Calculated properties

HSE12s gives Pb₃SSe₂ (C2/m, monoclinic) (ordered variant in C2/m) a theoretical bandgap energy of 0.75 eV.
GGA-PBEsol predicts that Rb₂CaZn₂S₄ (C2/m, monoclinic) has a theoretical bandgap energy of 2.35 eV.
HSE06 hybrid DFT gives beta-Ga₂Se₃ (Cc, monoclinic) ([100]–[010] shear strain: +1.8%) a theoretical bandgap energy of 2.12 eV. In the lab, unstrained Ga2Se3 (Cc) shows a band gap of 2.28 eV (optical absorption edge).
HSE06 hybrid DFT predicts that CaAl₂Te₄ (I422, tetragonal) (+3% biaxial strain in (110), no Poisson relaxation) has a theoretical bandgap energy of 2.08 eV.
HSEsol gives Sc₂Ni₂Ge₃ (Cmcm, orthorhombic) (-1.5% (001) biaxial strain) a theoretical bandgap energy of 0.00 eV.
HSE06 hybrid DFT gives AgBC₄N₄ (P4̄3m, cubic) (P = 6 GPa) a theoretical bandgap energy of 5.80 eV.
HSE06 hybrid DFT gives Cd₆ZnS₃Te₄ (R3m, rhombohedral) a theoretical bandgap energy of 0.91 eV.
GW (G₀W₀@r2SCAN) predicts that ZnSi2O5 (C2/c) has a theoretical bandgap energy of 6.26 eV.
HSE06 hybrid DFT predicts that Sr₃SnS (Pm3̄m, cubic) has a theoretical bandgap energy of 0.40 eV.
MS2 gives Zr2Sn (P63/mmc) a theoretical bandgap energy of 0.00 eV.
PBEsol0 gives Sr₂Ca₂Sb₂S (I4/mmm, tetragonal) a theoretical bandgap energy of 1.97 eV.
mBEEF gives Sc₄In₃N₇ (I4/mmm, tetragonal) (P = 6 GPa) a theoretical bandgap energy of 0.96 eV.